Simulation summary

| crystal | symmetry | theory | remark | formation energy [eV per atom] | measured |
|---|---|---|---|---|---|
| AgNiYZn | R3m | RPA@r2SCAN | - | -0.26 | - |
| NaTlSSe | I212121 | DFT-LDA | doubtful: it includes the strain energy of another functional's geometry | -0.55 | - |
| K4OBrI | I4mm | r2SCAN meta-GGA | - | -1.64 | - |
| NiRuZnZr | F-43m | optB88-vdW | - | -0.39 | - |
| Ag2Cl6NaSc | R3 | PET-OMat-S (machine-learned potential) | - | -1.55 | - |
| RbKSeS | P3m1 | GGA-PBEsol | - | -0.93 | - |
| As2CaN4 | Cc | optB88-vdW | doubtful: it includes the strain energy of another functional's geometry | -0.15 | - |
| F2FrK | R-3m | PET-MAD-S 1.6 (machine-learned potential) | - | -2.77 | - |
| InSbTe4 | C2/m | optB88-vdW | - | -0.15 | - |
| Pt2CuIn | Cmmm | rev-vdW-DF2 | - | -0.25 | - |
| Cu3Ge2Ir4 | P-3m1 | MACE-MPA-0 (machine-learned potential) | - | -0.04 | - |
| AlCuNi2 | P4/mmm | r2SCAN meta-GGA | - | -0.39 | AlCuNi2 (alloy, Pm-3m): formation enthalpy -155.6 kJ/mol (high-temperature direct reaction calorimetry) |